Simulation summary

formula; symmetry; case; theory; volume [Å³/atom]; measured
Mn3SrO4; P4/mmm; -; MACE-MPA-0 (machine-learned potential); 15.4; -
orthorhombic SiSe2; -; ε_biax = +3% in the (001) plane; MACE-MPA-0+D3(BJ) (machine-learned potential); 30.2; unstrained SiSe2 (Ibam): volume 28.25 Å³/atom (diffraction)
Pb4SrTe2Se3; Cm; -; HSE06; 32.0; -
Hg2Au2La; I4/mmm; -; MS2; 23.2; -
Ti7Te; Fm-3m; at a pressure of 12 GPa; BEEF-vdW; 16.0; -
Mo4AuGeC2; P-6m2; -; PET-OMAD-S (machine-learned potential); 13.3; -
V2Si; I4/mcm; -; r2SCAN; 13.1; -
VNbTaN3; P3m1; ε_biax = +0.5% in the (0001) plane; HSE06; 10.0; -
VMoTe4; P-3m1; ε_biax = +2% in the (0001) plane; r2SCAN+rVV10; 26.6; -
Ga4As3Sb; P-43m; -; r2SCAN; 24.2; -
SnZrSi2O8; I-4; ε_biax = -3% in the (001) plane; MS-B86bl; 9.8; -
SnGa2Pd3Sr3; Amm2; -; PBEsol; 22.2; -